Calculated properties

Experiment gives unstrained MgP2Si (chalcopyrite, I-42d) a band gap of 2.34 eV (UV-vis-NIR transmittance). r²SCAN+D3(BJ) gives chalcopyrite MgP$_{2}$Si (uniaxial [110] strain of +1%) a calculated smallest direct gap of 1.569 eV. HSE06 gives AcBrS [P4/nmm] (uniaxial [001] strain of +2.4%) a calculated smallest direct gap of 4.432 eV, an energy relative to the unstrained cell of 4.216 meV/atom and a uniaxial stress, positive in tension of 1.755 GPa. B1WC predicts that Al$_{2}$HgSe$_{4}$ [P$\bar{4}$2m] has a calculated smallest direct gap of 2.129 eV. B3LYP gives Mg2BN2Cl [C2/c] (fixed Mg2BN2Br cell) a calculated smallest direct gap of 5.363 eV.